Simulation summary

At the DFT-PBEsol level, monoclinic Zr2TiTaSi8 (space group P2, #3) shows an atomic volume of 15.1 Å3/atom.
At the DFT-PBE level, orthorhombic ordered Zr0.5Ti0.5Si2 (space group F222, #22) shows a calculated band gap Eg of 0.00 eV.
According to rigid-ion Morse (force field), Ba3SrZr2O8 (space group Amm2) (+1.5% uniaxial strain along [001]) has an atomic volume of 16.9 Å3/atom.
According to DFT (LDA), Sb2Te3 (space group R-3m) (-4.5% biaxial strain in the (0001) plane, other dimensions held) has a lowest optical phonon frequency at Γ (imaginary shown as negative) of 59.44 cm^-1.
At the GFN1-xTB (tight binding) level, Ti4AlN3 (space group P63/mmc) (+3% uniaxial strain along [0001]) shows an atomic volume of 10.4 Å3/atom. In experiments on unstrained Ti4AlN3 (P63/mmc), the volume is 11.33 Å³/atom (diffraction).
At the DFT-PBEsol level, hexagonal CoCu (space group P63/mmc, #194) (+1.5% biaxial strain in the (0001) plane) shows a magnetic moment of 0.77 μB per atom.
At the DFT-PBE level, Rb2GeS3 (space group C2/m) (-0.5% biaxial strain in the (100) plane) shows a longest S bond length in the first coordination shell of 2.321 Å and a lattice strain Δd/d0 of the (100) planes of 0.243 %.
According to DFT-PBEsol, CuCo2 (space group P-3m1) has a magnetic moment of 1.05 μB per atom.
At the non-SCC DFTB (tight binding) level, beta-cristobalite silica (space group Fd-3m, #227) (-2.4% uniaxial strain along [111]) shows a lowest optical phonon frequency at Γ (imaginary shown as negative) of -133.1 cm^-1.
At the PET-OMat-S+D3(BJ) (machine-learned potential) level, cinnabar mercury telluride (-2% biaxial strain in the (0001) plane) shows an atomic volume of 29.8 Å3/atom. Experimentally, unstrained HgTe (F-43m) has a volume of 33.70 Å³/atom (diffraction).
According to SevenNet-0 (machine-learned potential), monoclinic CoPd2NiGe4 (space group Pm, #6) (+0.75% uniaxial strain along [001]) (remark: doubtful: it relaxed to a cell whose proportions differ from the given one's by over 8%) has an elastic strain energy of 0.152 meV/atom and a uniaxial stress σ (positive in tension) of 0.452 GPa.
According to DFT-PBE, zinc-blende indium phosphide (space group F-43m, #216) (+0.5% biaxial strain in the (001) plane) has an atomic volume of 26.6 Å3/atom. As measured, unstrained InP (F-43m) has a volume of 25.03 Å³/atom (diffraction).
At the MACE-MPA-0 (machine-learned potential) level, trigonal PbGaGeH (space group P3m1, #156) (remark: doubtful: it relaxed to a cell whose proportions differ from the given one's by over 8%) shows an atomic volume of 20.2 Å3/atom.
According to mBJ, hexagonal zinc sulfide (ZnS) (space group P63mc, #186) has a calculated Eg (direct) of 3.670 eV. In the lab, ZnS (sphalerite, F-43m) shows a band gap of 3.6 eV (at Γ).
At the DFT-PBE level, tetragonal lutetium tantalate (LuTaO4) (space group P-4m2, #115) shows an atomic volume of 11.2 Å3/atom. Experiment gives LuTaO4 (P2/c) a volume of 11.92 Å³/atom (diffraction).
At the GW (G0W0 from PBE) level, tetragonal calcium titanate (CaTiO3) (space group P4mm, #99) shows a calculated Eg (direct) of 4.903 eV. In the lab, CaTiO3 (orthorhombic perovskite, Pnma) shows a smallest direct gap of 3.5 eV (Gamma-Gamma, approximate).
At the DFT-PBEsol level, monoclinic HfZrTi2O8 (space group Pm, #6) (-1.5% uniaxial strain along [010]) shows an elastic strain energy of 1.655 meV/atom and a uniaxial stress σ (positive in tension) of -3.147 GPa.
At the rSCAN level, monoclinic ordered Sn0.25Ge0.75Se (space group Pm, #6) shows an electron band mass of 0.23 m_0.
At the SevenNet-0 (machine-learned potential) level, tetragonal BaCaV2O6 (space group P4/mmm, #123) shows an atomic volume of 12.1 Å3/atom.
At the DFT-PBEsol level, monoclinic LiScAlNbO6 (space group Pm, #6) shows a calculated band gap Eg of 3.80 eV.
According to PBE+D3(BJ), MgI2 (space group R-3m) (-0.8% biaxial strain in the (0001) plane) has a calculated Eg (direct) of 3.696 eV.
At the DFT (LDA) level, LiCAF (LiCAF) (-0.75% biaxial strain in the (0001) plane) (remark: doubtful) shows an orientationally averaged effective hole mass (harmonic average) of 7.569 m_0.
At the revPBE level, tetragonal Ba2SrTi3O9 (space group P4mm, #99) (-2.4% biaxial strain in the (001) plane, other dimensions held) shows an electron band mass of 0.61 m_0.
According to PET-OMat-S (machine-learned potential), tetragonal LaInSb (space group I41md, #109) has a ΔHf of -0.59 eV/atom.